DFT results

monoclinic BiSb3S4Te2 (Cm) (uniaxial [010] strain of +2%, laterally clamped) was studied in r²SCAN+D3(BJ) (remark: without LO-TO splitting), where its ω_max(Γ) equals 264 cm-1.
orthorhombic SrMgZn2F8 (Cmmm) was studied in PET-MAD-S 1.6 (machine-learned potential) (remark: without LO-TO splitting), where its ω_max(Γ) equals 511 cm-1.
Within r²SCAN, rhombohedral Cd2In2O5 (R3m) (remark: without LO-TO splitting) is found to have an ω_max(Γ) of 593 cm-1.
Measurements on NiSi (Pnma) find a highest zone-centre phonon of 398 cm⁻¹ (film, Raman scattering at room temperature). orthorhombic NiSi (nickel monosilicide) (Pmmn) (+1.5% shear, axes [010] and [100]) was studied in PBEsol (remark: without LO-TO splitting), where its ω_max(Γ) equals 417 cm-1.
Within rVV10, trigonal ordered In0.25Ga0.75Te0.75S0.25 (P3m1) ((0001) plane strained biaxially by +1%) (remark: without LO-TO splitting) is found to have an ω_max(Γ) of 265 cm-1.
corundum-type V2O3 (R-3c) was studied in PBEsol (remark: doubtful; without LO-TO splitting), where its ω_max(Γ) equals 633 cm-1.
trigonal Si5C (P3m1) ((0001) plane strained biaxially by +1.6%) was studied in Tersoff (force field) (remark: without LO-TO splitting), where its ω_max(Γ) equals 829 cm-1.
Within MACE-MPA-0 (machine-learned potential), cubic Ba2IrZnO6 (Fm-3m) (P = 12 GPa) (remark: not the ground state; without LO-TO splitting) is found to have an ω_max(Γ) of 730 cm-1.
Within MACE-MPA-0 (machine-learned potential), orthorhombic ordered Sn0.5Ge0.5O2 (Pmmm) (+1.5% [100] uniaxial strain) (remark: without LO-TO splitting) is found to have an ω_max(Γ) of 800 cm-1.
tetragonal YCo2P2 (I4/mmm) was studied in r²SCAN (remark: without LO-TO splitting), where its ω_max(Γ) equals 383 cm-1.
Within r²SCAN, TaNbPd3 (Cmcm) (on the lattice of TaNbAu3) (remark: without LO-TO splitting) is found to have an ω_max(Γ) of 192 cm-1.
orthorhombic TiNiGe (Pnma) (+2% [010] uniaxial strain) was studied in vdW-DF2 (remark: without LO-TO splitting), where its ω_max(Γ) equals 264 cm-1.